When CoHgPt₂O₄ in P2/m is calculated with DFT (r2SCAN) (remark: doubtful: it includes the strain energy of another functional's geometry), the heat of formation is -0.51 eV per atom. When Ti3C2Ge in P63/mmc (+1.5% biaxial strain in the (0001) plane) is calculated with DFT (r2SCAN) (remark: without LO-TO splitting), the ω_max(Γ) is 660 cm⁻¹. Experiment gives unstrained Ti3C2Ge (P63/mmc) a highest zone-centre phonon of 664 cm⁻¹ (highest Raman-active mode, A1g, Raman spectroscopy). When CrTe₂ in Pa3̄ is calculated with rev-vdW-DF2, the net magnetic moment μ is 0.80 μB/atom. Experiment gives CrTe2 (P-3m1) a saturation moment per atom of 0.7 μB (magnetisation). We ran r²SCAN+D3(BJ) on Cd₂AsCl in P3m1 (pressure: 6 GPa) and found that its calculated Eg is 0.00 eV. We ran DFT (PBEsol) on TeMoN₃F₃ in Cm (remark: doubtful) and found that its direction-averaged hole mass mh (harmonic mean) is 0.320 m0. When Sn₆Cu₂Pd₃Co in P3̄m1 is calculated with DFT (r2SCAN), the heat of formation is -0.22 eV per atom. We ran DFT (PBE) on BiAgOTe in P4/nmm (+3.38% shear, axes [100] and [001]) and found that its calculated direct band gap is 0.569 eV. We ran DFT (PBEsol) on La2Ni2Ga3Al in Amm2 (+3% biaxial strain in the (010) plane, other dimensions held) and found that its calculated Eg is 0.00 eV. When NiPtFeMn in Pmmm (-1% (100) biaxial strain) is calculated with DFT (PBEsol) (remark: not the ground state), the cell volume per atom is 12.0 Å³ per atom. We ran PET-OMat-S (machine-learned potential) on AlBNAs in R3m and found that its shear modulus (VRH average) is 96.68 GPa, its VRH-averaged elastic modulus E is 236.4 GPa, its C11 is 311.1 GPa, its C12 is 64.60 GPa, its C13 is 52.45 GPa and its C33 is 318.4 GPa. When PdNi in Fd-3m is calculated with SevenNet-l3i5 (machine-learned potential), the cell volume per atom is 13.4 Å³ per atom. We ran PBE+D3(BJ) on ScSbSe2Te in R3m and found that its incompressibility is 38 GPa.